Simulation summary

Calculations on Ta$_2$CN (space group Cm, #8) with DFT (r2SCAN) yield a formation enthalpy of -0.84 eV atom⁻¹.

Calculations on Mg$_4$As$_2$O$_9$ (space group P$\bar{3}$c1, #165) (67% unlike-species pairs, P$\bar{3}$c1 ordering) with DFT-PBE yield a formation enthalpy of -1.97 eV atom⁻¹.

Calculations on ordered In$_{0.875}$Al$_{0.125}$P$_{0.75}$Sb$_{0.25}$ (space group Pm, #6) with DFT (r2SCAN) yield a formation enthalpy of -0.32 eV atom⁻¹.

Calculations on Ir$_2$PtNiSi$_4$ (iridium platinum nickel silicide) (space group Pm, #6) with PET-OMat-S (machine-learned potential) yield a formation enthalpy of -0.66 eV atom⁻¹.

With PW91, we obtain for CoPtO$_2$ delafossite a formation enthalpy of -0.88 eV atom⁻¹.

With DFT-PBE, we obtain for ordered Hf$_{0.5}$Zr$_{0.5}$N (space group C2/m, #12) a formation enthalpy of -1.77 eV atom⁻¹.

Calculations on Lu$_3$Ni$_{11}$B$_4$ (lutetium nickel boride) (space group P6/mmm, #191) with DFT-PBE yield a formation enthalpy of -0.51 eV atom⁻¹.

Calculations on ordered Ga$_{0.25}$Al$_{0.75}$Sb (space group Pmm2, #25) with DFT-PBEsol yield a formation enthalpy of 0.13 eV atom⁻¹.

Calculations on Mn$_3$SnC (manganese tin carbide) (space group R$\bar{3}$m, #166) with DFT-PBE yield a formation enthalpy of -0.08 eV atom⁻¹.

With PET-OMat-S (machine-learned potential), we obtain for Cr4GeS8 (space group F-43m) a formation enthalpy of -0.62 eV atom⁻¹.

With DFT (r2SCAN), we obtain for NaMg$_4$LaP$_4$ (sodium magnesium lanthanum phosphide) (space group P2/m, #10) (remark: doubtful: it includes the strain energy of another functional's geometry) a formation enthalpy of -1.03 eV atom⁻¹.

Calculations on YAlO3 (space group I4/mcm) with DFT-PBE yield a formation enthalpy of -3.25 eV atom⁻¹. Experimentally, YAlO3 (perovskite, Pnma) has a formation enthalpy of -1813.4 kJ/mol (298 K).

Calculations on ordered Mn$_2$Ga$_{0.5}$Al$_{0.5}$B$_2$ (space group Cmmm, #65) with DFT-PBEsol yield a formation enthalpy of -0.43 eV atom⁻¹.

Calculations on HfZrSiN (space group R3m, #160) with DFT-PBEsol yield a formation enthalpy of -1.20 eV atom⁻¹.

With DFT-PBE, we obtain for Cu$_3$ZnO$_4$ (copper zinc oxide) (space group Imm2, #44) a formation enthalpy of -0.65 eV atom⁻¹.

With SevenNet-l3i5 (machine-learned potential), we obtain for TiZrPbSrO$_6$ (space group I$\bar{4}$, #82) a formation enthalpy of -2.77 eV atom⁻¹.

With DFT-PBE, we obtain for IrCoSi4 (space group R-3m) a formation enthalpy of -0.46 eV atom⁻¹.

Calculations on Ba$_3$CoGaO$_6$ (barium cobalt gallium oxide) (space group R$\bar{3}$c, #167) with PBE+U yield a formation enthalpy of -2.47 eV atom⁻¹.

With DFT (r2SCAN), we obtain for FePtNi6 (space group Fm-3m) (remark: doubtful: it includes the strain energy of another functional's geometry) a formation enthalpy of -0.09 eV atom⁻¹.

With SevenNet-l3i5 (machine-learned potential), we obtain for NaLaZr$_2$O$_6$ (sodium lanthanum zirconium oxide) (space group I$\bar{4}$2m, #121) a formation enthalpy of -3.11 eV atom⁻¹.

With SevenNet-l3i5+D3(BJ) (machine-learned potential), we obtain for Al$_6$Mg$_4$O$_{12}$S (space group I$\bar{4}$3m, #217) a formation enthalpy of -2.85 eV atom⁻¹.

Calculations on Ga$_2$Sc$_2$SiO$_8$ (space group C2/m, #12) with DFT-PBEsol (remark: doubtful: it includes the strain energy of another functional's geometry) yield a formation enthalpy of -2.68 eV atom⁻¹.

Calculations on SrAl$_2$ZrO$_6$ (strontium aluminum zirconium oxide) (space group I$\bar{4}$2m, #121) with rSCAN yield a formation enthalpy of -3.30 eV atom⁻¹.

Calculations on ZrTe$_2$ (zirconium telluride) (space group P$\bar{3}$m1, #164) with DFT (LDA) (remark: doubtful: it includes the strain energy of another functional's geometry) yield a formation enthalpy of -0.92 eV atom⁻¹. Experiment gives ZrTe2 (P-3m1) a formation enthalpy of -294.1 kJ/mol (powder, 298.15 K, fluorine combustion calorimetry).